Computed values

Within r2SCAN+rVV10, silicon-II is found to have a near-Fermi-level density of states (DOS, window half-width ≈ 0.2 eV) of 0.330 states/eV per atom and an average electron speed at the Fermi level of 13.33 10⁵ m/s.

AlBNP (P3m1) (-2% biaxial strain in the (0001) plane) was studied in HSE06@PBE, where its computed smallest direct gap equals 2.184 eV.

AlGa4N5 (No. 12) was studied in MACE-MPA-0 (machine-learned potential), where its incompressibility equals 213 GPa.

LiAuAsCl (Pmmn) was studied in PBE+D3 (remark: doubtful: it includes the strain energy of another functional's geometry), where its formation enthalpy equals -0.73 eV per atom.

Al3Ga2YN6 (No. 156) (+3% biaxial strain in the (11-20) plane, other dimensions held) was studied in PBE, where its average nearest-neighbour interatomic distance equals 1.987 angstrom, its minimum first-shell distance around Ga equals 2.013 angstrom and its longest Ga bond length in the first coordination shell equals 2.042 angstrom.

Within PBE+D3(BJ), ReZrS2Te2 (No. 187) is found to have a formation enthalpy of -0.71 eV per atom.

Within PBE, a two-dimensional (2D) nanosheet of GaTe (gallium telluride) (+1.5% uniaxial strain in its plane, at right angles to a shortest lattice vector) is found to have a directionally averaged hole effective mass (harmonic mean) of 1.621 m₀, an elastic strain energy of 1.265 meV per atom and a uniaxial stress (tension positive) of 0.790 N/m.

Within PBE, InF3 (indium fluoride) (No. 221) is found to have a cell volume per atom of 18.3 Å³/atom. Experimentally, InF3 (R-3c) has a volume of 15.19 Å³/atom (diffraction).

Ga4TeSe2S (No. 156) was studied in PBE+D3(BJ), where its cell volume per atom equals 25.1 Å³/atom.

Within MACE-MPA-0 (machine-learned potential), CdI2-type palladium ditelluride (-1% biaxial strain in the (0001) plane) is found to have an elastic strain energy of 1.577 meV per atom and a mean in-plane stress σ_∥ (positive = tensile) of -0.994 GPa.

In2VCS (P-6m2) was studied in PBE, where its net magnetization equals 0.15 Bohr magnetons per atom.

Within PBEsol, Zn3Au (No. 187) is found to have a lowest zone-centre optic mode frequency (negative when imaginary) of 67.48 cm-1.